First-principles data

At the r²SCAN level, cubic Fe1 Mn1 Si1 Ta1 (F4̄3m) shows a ΔH_f of -0.3 eV/atom. At the r2SCAN+rVV10 level, cubic Cu1 Rh2 Te1 (Fm3̄m) shows a ΔH_f of -0.1 eV/atom. At the r²SCAN level, orthorhombic Ir2 Os2 Si4 Th3 (Immm) shows a ΔH_f of -1.0 eV/atom. According to r2SCAN+U, triclinic Ca16 Cu31 Nd1 O64 (P1̄) has a ΔH_f of -1.5 eV/atom. At the r2SCANh level, triclinic Be1 Ca16 La7 O48 Sb8 (P1) shows a ΔH_f of -2.8 eV/atom. According to r²SCAN, orthorhombic H1 Ru16 Si8 Ti8 (Imm2) (spin-unpolarized) has a ΔH_f of -0.9 eV/atom. At the r²SCAN level, orthorhombic B4 Hf1 Pb1 Ta3 (Imm2) shows a ΔH_f of -0.6 eV/atom. According to r²SCAN, monoclinic Al4 Cu1 Li3 O24 Si8 (P2) has a ΔH_f of -2.9 eV/atom. At the HSE06 level, monoclinic Hf2 Mg3 N8 Ta2 (C2/m) shows a ΔH_f of -1.3 eV/atom. In the lab, CaSiO3 (C2/c) shows a formation enthalpy of -377.4 kcal/mol (α (pseudowollastonite), 298 K). At the r2SCAN+rVV10 level, two-layer pseudowollastonite (calcium metasilicate) shows a ΔH_f of -3.3 eV/atom. At the r²SCAN level, rhombohedral Pd27 Sn26 Ti25 (R3) shows a ΔH_f of -0.6 eV/atom. According to HSE06, tetragonal Cu4 P8 Si1 (I4₁/a) has a ΔH_f of -0.2 eV/atom. At the r²SCAN level, rhombohedral Ga2 Li1 Rh4 Sc1 (R3̄m) shows a ΔH_f of -0.8 eV/atom. At the r²SCAN level, LiY2Br3 (I4/mmm) shows a ΔH_f of -1.5 eV/atom. At the r²SCAN level, hexagonal Be2 N4 Ta3 (P6₃/mmc) shows a ΔH_f of -1.0 eV/atom. At the r²SCAN level, Fe3CoAlSi3 (R3) shows a ΔH_f of -0.3 eV/atom. According to r2SCAN+rVV10, monoclinic Ba3 O14 (C2/m) has a ΔH_f of -1.1 eV/atom. According to HSE06, Li2AgGaSiS5 (P21) has a ΔH_f of -1.0 eV/atom. According to r²SCAN, rhombohedral Al8 Cu9 Rh1 (R3̄m) has a ΔH_f of -0.3 eV/atom. According to r²SCAN, La9C48O8 (P-3m1) has a ΔH_f of -0.8 eV/atom. According to r²SCAN, Ti2Au2Zn (I4/mmm) has a ΔH_f of -0.4 eV/atom. According to r2SCAN+rVV10, tetragonal In1 O2 Rb1 (I4̄2d) has a ΔH_f of -1.7 eV/atom. At the HSE06 level, orthorhombic Al1 Cr1 O8 Ta2 (Imm2) shows a ΔH_f of -2.9 eV/atom. According to HSE06, tetragonal Al5 Ba2 Li1 Mg2 N8 (P4₂/m) has a ΔH_f of -1.1 eV/atom. At the r²SCAN level, trigonal N1 Na1 S25 Ta4 Ti9 (P3) shows a ΔH_f of -1.4 eV/atom. At the PBEsol level, perovskite yttrium orthoferrite shows a ΔH_f of -2.5 eV/atom. According to r²SCAN, LaLuO3 (R3c) has a ΔH_f of -3.8 eV/atom. At the r2SCAN+rVV10 level, trigonal Ba6 Cs1 O18 Ru5 (P3̄m1) shows a ΔH_f of -2.1 eV/atom. At the r2SCAN+rVV10 level, BaHf9N12 (C2/m) shows a ΔH_f of -1.9 eV/atom. According to optB86b-vdW, triclinic F8 In1 Nb1 (P1̄) has a ΔH_f of -2.9 eV/atom. Experimentally, RbI (Fm-3m) has a formation enthalpy of -330 kJ/mol, or -1.7 eV/atom (298 K, thermochemical table). At the r2SCAN+rVV10 level, rock-salt rubidium iodide (Fm3̄m) shows a ΔH_f of -1.7 eV/atom. At the r²SCAN level, monoclinic Ba3 Bi1 Ge3 O14 Rb1 Zn2 (P2₁) shows a ΔH_f of -2.1 eV/atom.